Computed values

Q: What does DFT (PBEsol) give for ordered Hf0.5Zr0.5N (C2/m)?
A: The V/N is 11.6 A^3/atom.

Q: What does r2SCAN meta-GGA give for Ni1 W1 Zr1 (Imma) (spins alternating (110) planes)?
A: The electronic DOS in a window of about ±0.4 eV centered on the Fermi energy is 1.040 states/eV per atom, the largest local spin magnetic moment μ_spin is 0.355 μB and the total energy minus that of the run with ferromagnetic starting moments is 20.47 meV per Ni atom.

Q: What does DFT-LDA give for a two-dimensional crystal of Cd1 O2 Sn1 (on the lattice of PbSnO2)?
A: The calculated band gap E_g is 1.17 eV.

Q: What does GFN1-xTB (tight binding) give for NbMo3S7Se (P3m1) (at 8 GPa)?
A: The electronic DOS in a window of about ±0.4 eV centered on the Fermi energy is 0.292 states/eV per atom.

Q: What does PET-OMat-S (machine-learned potential) give for Ir2 Ru1 Si6 (I4/mmm)?
A: The c44 is 51.28 GPa, the polycrystalline Poisson's ratio ν (Hill average) is 0.382, the polycrystalline longitudinal sound velocity is 5.578 km s⁻¹, the transverse sound velocity v_t of the polycrystalline aggregate is 2.440 km s⁻¹ and the Debye temperature from elastic wave velocities is 328.3 K.

Task: estimate the GFN1-xTB (tight binding) result for ordered W0.5Mo0.5SSe (P3m1) (+2% uniaxial strain along [11-20]).
Answer: calculated band gap E_g 0.93 eV
Experimentally, W0.5Mo0.5SSe (alloy, P63/mmc) has an optical gap of 1.74 eV (nanostructure, UV-Vis absorbance).

Task: estimate the DFT (PBE) result for C1 Cr1 N1 Nb1 (R3m) (remark: doubtful).
Answer: electronic DOS in a window of about ±0.2 eV centered on the Fermi energy 0.305 states/eV per atom and spin polarisation of the electronic states near the Fermi level -26.21 %

Task: estimate the DFT (PBE) result for NaCl-type LaAs (-3.6% biaxial strain in the (001) plane, other dimensions held).
Answer: avg. NN distance r_NN 2.985 Å, minimum distance from As to its nearest neighbors 2.985 Å and maximum distance from As to its first-shell neighbors 3.096 Å

Q: What does PET-OMAD-S (machine-learned potential) give for willemite-II Si3N4 (I-43d)?
A: The lowest Γ-point phonon frequency excluding acoustic modes (imaginary reported as negative) is 267.3 1/cm.

Task: estimate the DFT (PBE) result for Co2 Ge2 Pd4 Si1 (Pm).
Answer: total magnetic moment per atom 0.19 Bohr magnetons per atom

Task: estimate the DFT (PBEsol) result for Ag1 Au1 Cu2 (P4/mmm).
Answer: calculated band gap E_g 0.00 eV

Q: What does DFT (PBE) give for Al1 Au1 Se2 (P63/mmc)?
A: The bulk modulus B is 60 GPa.